orthorhombic YGe3 [#63], [010] axis strained uniaxially by -1% by r²SCAN → density of states within about 0.2 eV of the Fermi level 0.299 states/eV per atom, energy relative to the unstrained cell 0.861 meV/atom, uniaxial stress, positive in tension -1.347 GPa
monoclinic BaSr3Li4Sb4 [#12] by evGW@r2SCAN → calculated band gap 1.62 eV
CaHfNb2B8 [Immm] by r2SCAN+SOC → formation energy -0.75 eV/atom
tetradymite-type Bi2Te2Se [#166], [11-20]–[1-100] shear strain: +5.4% by LDA → energy relative to the unstrained cell 8.576 meV/atom, shear stress 1.645 GPa
tetragonal V4NbSi4 [#87] by r²SCAN (remark: without LO-TO splitting) → highest zone-center phonon frequency 479 cm-1
orthorhombic tantalum diphosphide [#71] by PBEsol → volume 15.8 Å³/atom
tetragonal lanthanum vanadate by HSE06 → calculated smallest direct gap 4.703 eV
tetragonal Au5Al3 [#123] by WC → density of states within about 0.2 eV of the Fermi level 0.266 states/eV per atom
tetragonal TiZrSn2P2 [#99] by PET-MAD-S 1.6 (machine-learned potential) → lowest optical phonon at the zone centre (negative if imaginary) -30.67 cm⁻¹
monoclinic LiH2N [#8] by PET-OMAD-S (machine-learned potential) → volume 7.5 Å³/atom; vs measured: LiH2N (I-4): volume 8.15 Å³/atom (diffraction)
cubic Ni2AuAg [#225] by BEEF-vdW (remark: without LO-TO splitting) → highest zone-center phonon frequency 195 cm-1
rhombohedral BaPdSi2 [#166] by HSE06 (remark: doubtful: it includes the strain energy of another functional's geometry) → formation energy -0.65 eV/atom
trigonal Co2NiSi6 [#164] by HSE06 → volume 12.5 Å³/atom
Mn2As3P5 [P1] by r²SCAN → volume 15.8 Å³/atom
rhombohedral Pb3Bi2Se6 [#166] by LDA → volume 27.5 Å³/atom
rhombohedral YHBrI [#160] by LDA → mean electron effective mass 0.97 m_e
orthorhombic TiNiSi2 [#31] by rSCAN (remark: doubtful: it includes the strain energy of another functional's geometry) → formation energy -0.54 eV/atom
CsCl-type iron monoaluminide by AM05 (remark: without LO-TO splitting) → highest zone-center phonon frequency 365 cm-1
monoclinic In4SiGe3P4 [#8] by r²SCAN → formation energy -0.20 eV/atom
cubic magnesium silicide [#225], +2.4% [001] uniaxial strain, lateral dimensions fixed by LDA → energy relative to the unstrained cell 4.705 meV/atom, uniaxial stress, positive in tension 2.963 GPa
tetragonal LaAg2Al2 [#139], 3 GPa by PBEsol (remark: without LO-TO splitting) → highest zone-center phonon frequency 366 cm-1
SrZn2Ag3 [P6/mmm] by r²SCAN → resistivity times mean free path, ρλ (along c) 9.147 10⁻¹⁶ Ω m²
orthorhombic HfIrRhNi [#47] by SevenNet-l3i5 (machine-learned potential) → formation energy -0.70 eV/atom
monoclinic Rb2MgZnSTe2 [#8] by PBEsol (remark: without LO-TO splitting) → highest zone-center phonon frequency 386 cm-1
In7Sn2 [P-31m], -0.8% biaxial strain in the (11-20) plane by HSE06 → calculated band gap 0.00 eV
orthorhombic Li2RbPSe2S2 [#42] by r2SCAN+D4 → calculated band gap 2.25 eV
cubic ZrAgZn2 [#225] by PBEsol → elastic constant C44 61.65 GPa, Drude plasma energy (mean over directions) 4.731 eV, resistivity times mean free path, ρλ (mean over directions) 12.50 10⁻¹⁶ Ω m², Poisson's ratio (Hill average) 0.331, longitudinal speed of sound in a polycrystal 4.620 km/s, transverse speed of sound in a polycrystal 2.321 km/s
orthorhombic HfTi2V6Mn3 [#71], ε_biax = -1.2% in the (001) plane by r²SCAN → lattice constant a 4.156 Å, lattice constant b 8.606 Å, lattice constant c 8.995 Å, density 7.688 g/cm³, mean distance to the nearest neighbour 2.491 Å, shortest distance from Ti to its first shell of neighbours 2.544 Å
Al5P3Se3 [Pmm2] by SCAN+rVV10 → mean electron effective mass 0.37 m_e
cubic La3AlS [#221] by HSE06 (remark: without LO-TO splitting) → highest zone-center phonon frequency 367 cm-1
ZrSn2S3Se3 [P3m1] by optB88-vdW → mean electron effective mass 0.46 m_e
tetragonal Ir4Ga3Si [#123] by PBEsol → calculated band gap 0.00 eV